Simulation summary

crystal & symmetry & case & functional & remark & result & expt. \\
\hline
Cr3Mo3Si2 & R32 & 1 + 1 superlattice & r2SCAN & - & density of states within about 0.4 eV of the Fermi level 0.599 states/eV per atom & - \\
CuNiO$_2$ & Pmmm, #47 & m/n superlattice, m = 1, n = 1 & HSE06 & - & density of states within about 0.4 eV of the Fermi level 0.259 states/eV per atom & - \\
Cs2NiRhS4 & P2/m & 3 + 3 superlattice & r2SCAN+rVV10 & - & density of states within about 0.4 eV of the Fermi level 0.291 states/eV per atom; spin polarisation near the Fermi level 87.50 %; largest spin moment on one atom 0.968 μB & - \\
AuSn$_2$ & Fm-3m, #225 & - & PBEsol & - & density of states within about 0.4 eV of the Fermi level 0.492 states/eV per atom & - \\
GdCu$_2$ & Imma, #74 & - & PBEsol & - & density of states within about 0.4 eV of the Fermi level 0.820 states/eV per atom; spin polarisation near the Fermi level -19.12 %; largest spin moment on one atom 7.025 μB & - \\
Ti3Ge & Pm-3n & - & LDA & - & density of states within about 0.4 eV of the Fermi level 1.443 states/eV per atom & - \\
A15 Mo$_3$Al & - & - & LDA & - & density of states within about 0.4 eV of the Fermi level 0.448 states/eV per atom & - \\
NbRu$_2$Ti & P4/mmm, #123 & - & r2SCAN & - & density of states within about 0.4 eV of the Fermi level 1.073 states/eV per atom & - \\
MoW & P4/mmm, #123 & m/n superlattice, m = 3, n = 3 & LDA & - & density of states within about 0.4 eV of the Fermi level 0.605 states/eV per atom & - \\
Mo$_4$Rh$_2$CoNi & Pmm2, #25 & m/n superlattice, m = 1, n = 1 & WC & doubtful: the average over energy may be far from the value at the Fermi level itself, and can even change the other way & density of states within about 0.4 eV of the Fermi level 0.803 states/eV per atom & - \\
SrCaNb$_2$O$_6$ & P4/mmm, #123 & m/n superlattice, m = 1, n = 1 & vdW-DF-cx & - & density of states within about 0.4 eV of the Fermi level 0.249 states/eV per atom & - \\
A15 V$_3$Ni & - & - & r2SCAN & - & density of states within about 0.4 eV of the Fermi level 1.279 states/eV per atom & - \\
In$_2$SeS & P4/nmm, #129 & m/n superlattice, m = 4, n = 4 & HSE12s & doubtful: the k-mesh, or the interpolation on it, may be too coarse & density of states within about 0.4 eV of the Fermi level 0.357 states/eV per atom & - \\
rutile-type CuF$_2$ & P4$_2$/mnm, #136 & - & PBEsol & doubtful: it relaxed to a cell whose proportions differ from the given one's by over 8% & density of states within about 0.4 eV of the Fermi level 0.500 states/eV per atom; spin polarisation near the Fermi level -79.87 %; largest spin moment on one atom 0.728 μB & CuF2 (monoclinic distorted rutile, P21/c): ordered moment 0.75 μB (for Cu, neutron powder diffraction) \\
TaNb3Ni4 & I4mm & - & PBEsol & - & density of states within about 0.4 eV of the Fermi level 0.676 states/eV per atom & - \\
Fe$_2$CoNi$_2$Ir$_7$ & Cmmm, #65 & m/n superlattice, m = 1, n = 1 & r2SCAN & - & density of states within about 0.4 eV of the Fermi level 0.976 states/eV per atom; spin polarisation near the Fermi level -3.24 %; largest spin moment on one atom 3.204 μB & - \\